First-principles data

## (001) NaCl-type indium phosphide surface, 16.4 Å thick film
PET-OMat-S (machine-learned potential) results
surface formation energy: 0.30 J/m2
experiment: InP (F-43m): surface energy 0.86 J/m² ((110) face, fracture surface energy)

## MoTiC2 (P-6m2), (11-20) surface, 3.6 Å film
RPBE results
average DOS within approximately ±0.2 eV of the Fermi level: 0.652 states/eV per atom

## matlockite PbFCl, I_Cl, substitution level 1/8
r2SCAN results
a-axis length: 4.123 angstrom
cell parameter along the c axis: 7.489 angstrom
avg. dopant–NN distance (13 neighbors): 3.446 angstrom
lattice volume change on a per-atom basis: 4.171 %

## Ta3Hf5Si8 (Pmm2, no. 25)
PBE results
mean atomic volume: 17.2 Å³/atom

## TiGe3Si2N8 (Pm, no. 6)
PBE results
computed largest energy gap near the Fermi level: 2.118 eV
computed energy separation between the highest filled and lowest empty states: 2.118 eV

## Pd3AuInSn (P3m1, no. 156), V_In×, 36-atom supercell
PBE results
average DOS within approximately ±0.4 eV of the Fermi level: 0.439 states/eV per atom

## chalcopyrite AGSe
PBEsol results
mean atomic volume: 24.3 Å³/atom
experiment: volume 24.42 Å³/atom (diffraction)

## phenacite-type germanium nitride, Ge_i×, 28-atom supercell
PBEsol results
remark: doubtful
total spin magnetic moment of the cell: 0.388 μB
largest single-site spin moment (m_max): 0.137 μB